Computed values

DFT (r2SCAN) run on monoclinic RbUO3Cl (space group P21/m, #11), +2% uniaxial strain along [100] finished: volume = 21.4 Å³ per atom [observed: unstrained RbUO3Cl (P21/m): volume 20.88 Å³/atom (296 K, diffraction)]
rev-vdW-DF2 run on trigonal SnHfReS6 (space group P3m1, #156) finished: density of states within about 0.2 eV of the Fermi level = 0.294 states/eV per atom, spin polarisation near the Fermi level = 59.79 %, largest spin moment on one atom = 0.782 μB
DFT (r2SCAN) run on tetragonal Zr5Te4 (space group I4/m, #87), +1.6% biaxial strain in the (001) plane finished: strain normal to the (001) plane = -1.294 %
optPBE-vdW run on tetragonal NbAl8 (space group I4/mmm, #139) (remark: without LO-TO splitting) finished: top optical phonon = 287 cm⁻¹